OFR2 run on CrB-type NbB (Cmcm), +3% biaxial strain in the (010) plane finished: volume = 11.8 Å³ per atom [experiment: unstrained NbB (Cmcm): volume 11.39 Å³/atom (diffraction)]
PET-OMat-S (machine-learned potential) run on Bi1 F6 Hg1 Li1 (P3), uniaxially strained by -0.5% along [0001] finished: volume = 12.9 Å³ per atom
r²SCAN+rVV10 run on Al1 Si1 Sr1 Zn2 (Imm2) finished: volume = 19.3 Å³ per atom
r²SCAN+rVV10 run on O4 Pb1 Sr3 (Amm2) finished: volume = 17.2 Å³ per atom
mBEEF run on RbPdO6Br (P312) finished: volume = 15.5 Å³ per atom
r2SCAN run on wurtzite MnO (P63mc) (remark: not the ground state) finished: volume = 13.5 Å³ per atom [experiment: volume 13.26 Å³/atom (diffraction)]
LDA run on Mg1 O2 Sr1 (P4/nmm) finished: volume = 13.2 Å³ per atom
B1WC run on Al2 O4 Pb1 (P6322) finished: volume = 13.9 Å³ per atom [experiment: Al2 O4 Pb1 (P1): volume 14.14 Å³/atom (diffraction)]